1. Na3As-type trisodium antimonide, Cd_Na (9-fold site), 1 of 18 replaced: r2SCAN+D3(BJ) (remark: doubtful) net magnetic moment of the simulation cell (spin only) 0.239 μB, maximum local spin moment 0.013 μB
2. 1T-hafnium disulphide (P3̄m1): PBE0@PBE calculated band gap 2.41 eV; vs experiment: band gap = 2.01 eV (CdI2-type layered hexagonal, single crystal, 300 K, optical absorption)
3. 2H-WTe2 (P63/mmc), sheet, 2 layers: optB88-vdW calculated minimum direct band gap 0.932 eV
4. SnMoS4 (Pmmn), Br substituting for S (next to 2 Mo and 1 Sn), 1 in 16: PBE+D3(BJ) D(E) averaged from about 0.4 eV below to about 0.4 eV above EF 0.315 states/eV per atom
5. Ti2GeSi3 (C2), (100) surface, 8.4 Å film: PBEsol E_vac − EF 4.27 eV
6. ordered Mg₀.₂₅Cd₀.₅Zn₀.₂₅O (P3m1), Znᵢ⁰, supercell of 32 atoms: PBEsol largest displacement of a host atom 1.552 Å
7. Nb1 O8 Rb3 (I4̄2m), P_O (site 1 of 2), 1 of 16 replaced: r2SCAN net magnetic moment of the simulation cell (spin only) 1 μB, maximum local spin moment 0.320 μB
8. 15R-SiC (R3m), neutral H interstitial, 40-atom cell: PBEsol calculated maximum bandgap in the neighbourhood of the Fermi energy 1.417 eV, calculated HOMO-LUMO gap 0.000 eV; vs experiment: undoped SiC (15R, R3m): band gap = 2.99 eV (indirect, exciton gap)
9. δ-gallia, F_O, 1 of 24 replaced: WC (remark: doubtful: it includes the strain energy of another functional's geometry) substitution energy E_sub 0.52 eV
10. willemite-II Si3N4 (I-43d), Ce substituting for Si, 1 in 12: PBE+D3 calculated maximum bandgap in the neighbourhood of the Fermi energy 0.845 eV, calculated HOMO-LUMO gap 0.845 eV; vs experiment: undoped Si3N4 (amorphous): band gap = 5.0 eV (approximate value)
11. Cd4ZnTe5 (R3m), (11-20) surface, 4.5 Å film: PET-OMAD-S (machine-learned potential) surface energy γ 0.22 J/m²
12. ordered GaSe₀.₆₂₅S₀.₃₇₅, nanosheet: HSE06@PBE calculated band gap 2.97 eV